InAl₆P₇ [R3m, no. 160] (uniaxial [112̄0] strain of +2%, laterally clamped) was studied in DFT (PBEsol), where its hole mass (harmonic mean over directions) equals 0.389 m_e, its energy relative to the unstrained cell equals 3.794 meV/atom and its uniaxial stress, positive in tension equals 2.871 GPa.
carbon disulphide [Pnma, no. 62] was studied in DFT (PBEsol) (remark: doubtful: it includes the strain energy of another functional's geometry), where its formation energy equals 0.37 eV/atom.
TiW₆Al [P4/mmm, no. 123] was studied in hybrid DFT (HSE06) (remark: doubtful: it includes the strain energy of another functional's geometry), where its formation energy equals 0.07 eV/atom.
Within DFT (PBEsol), Co₄PtNi [P6̄m2, no. 187] is found to have a formation energy of 0.04 eV/atom.
ordered TiIn₀.₅Ga₀.₅ [P4/mmm, no. 123] was studied in TPSS, where its volume equals 17.0 Å³/atom.
Within r2SCAN+D3(BJ), YHCl2 [P63/mmc] (-0.5% uniaxial strain along [1-100]) is found to have a lattice constant a of 3.715 Å, a lattice constant c of 13.00 Å, a density of 3.426 g/cm³, a mean distance to the nearest neighbour of 2.455 Å, a shortest distance from Y to its first shell of neighbours of 2.143 Å and a longest distance from Y to its first shell of neighbours of 2.151 Å.
Within LAK, rutile-type silicon dioxide is found to have a calculated smallest direct gap of 6.778 eV. Experimentally, SiO2 (P42/mnm) has an optical gap of 8.75 eV (single crystal, 290 K, optical absorption threshold).
Ag₂HgPbS₂Te₂ [Aem2, no. 39] (at the lattice parameters of Ag₂HgGeS₂Te₂) was studied in DFT (r2SCAN), where its onset of strong absorption (10 per μm) equals 0.708 eV, its reflectance at 589 nm equals 28.36 %, its refractive index at 589 nm equals 2.736, its extinction coefficient at 589 nm equals 1.148, its refractive index at 193 nm equals 1.755 and its extinction coefficient at 193 nm equals 1.907.
Within hybrid DFT (HSE06), Y₉Al₃SO₂ [P3̄m1, no. 164] (uniaxial [0001] strain of +1.5%, laterally clamped) is found to have a density of states within about 0.4 eV of the Fermi level of 0.574 states/eV per atom.
Within hybrid DFT (HSE06), Na₂SiMoN₄ [I4̄, no. 82] is found to have a volume of 13.5 Å³/atom.
Ru₃Pt [Imm2, no. 44] (at the lattice parameters of Ru₃Ni) was studied in DFT-LDA, where its density of states within about 0.2 eV of the Fermi level equals 0.959 states/eV per atom and its mean Fermi velocity equals 4.278 10⁵ m/s.
Within DFT (r2SCAN), Ni₅Sn [Cmmm, no. 65] (+2% isotropic strain within the (001) plane) is found to have a volume of 12.0 Å³/atom.
A sheet of BiSbTe3 was studied in r2SCAN+rVV10, where its calculated band gap equals 1.05 eV.
Within PET-OMat-S (machine-learned potential), MgCd4S3Te2 [R3m] is found to have a lowest optical phonon at the zone centre (negative if imaginary) of 22.76 cm⁻¹.
Within DFT (PBEsol), Nb2Ga [I4/mmm] (on the lattice of Nb2Sn) is found to have a density of states within about 0.2 eV of the Fermi level of 1.070 states/eV per atom, a mean Fermi velocity of 2.521 10⁵ m/s, a Poisson's ratio (Hill average) of 0.308, a longitudinal speed of sound in a polycrystal of 4.625 km/s, a transverse speed of sound in a polycrystal of 2.436 km/s and an elastic Debye temperature of 305.7 K.
RbCr₅S₈ [C2/m, no. 12] (+1% isotropic strain within the (001) plane) was studied in DFT (PBEsol) (remark: doubtful: the gap is so narrow that the bands may be crossed or inverted), where its calculated band gap equals 0.08 eV.
Within DFT (PBEsol), platinum trifluoride [P321, no. 150] is found to have a density of states within about 0.4 eV of the Fermi level of 0.427 states/eV per atom.
TlHgF3 [Pm-3m] was studied in DFT (PBEsol) (remark: doubtful: two programs disagree under PBEsol), where its lowest optical phonon at the zone centre (negative if imaginary) equals -82.29 cm⁻¹.
CaLaIrZn [Amm2] was studied in DFT (PBEsol), where its bulk modulus equals 63 GPa.
Co₄Fe₃Ni [P4̄m2, no. 115] was studied in MS-PBEl, where its magnetic moment equals 1.94 μB/atom.
TlCaF3 [Pm-3m] was studied in hybrid DFT (HSE06) (remark: doubtful: two programs disagree under PBEsol), where its calculated band gap equals 5.82 eV.
Sn₃Zr₂SSe₉ [P3m1, no. 156] (+1.5% uniaxial strain parallel to [112̄0]) was studied in rev-vdW-DF2, where its volume equals 25.7 Å³/atom.
Li₂SnI₄ [P1, no. 1] (P1 site ordering, fraction of unlike pairs = 62%) was studied in DFT (PBEsol), where its density equals 4.628 g/cm³, its mean distance to the nearest neighbour equals 2.918 Å, its lattice constant a equals 8.222 Å, its lattice constant b equals 8.364 Å and its lattice constant c equals 8.688 Å.
Within PBEsol+D3(BJ)-ATM, CsUZrTe5 [Pmma] (+0.75% shear strain between [001] and [010]) is found to have a density of states within about 0.4 eV of the Fermi level of 0.884 states/eV per atom, a spin polarisation near the Fermi level of 69.16 % and a largest spin moment on one atom of 1.785 μB.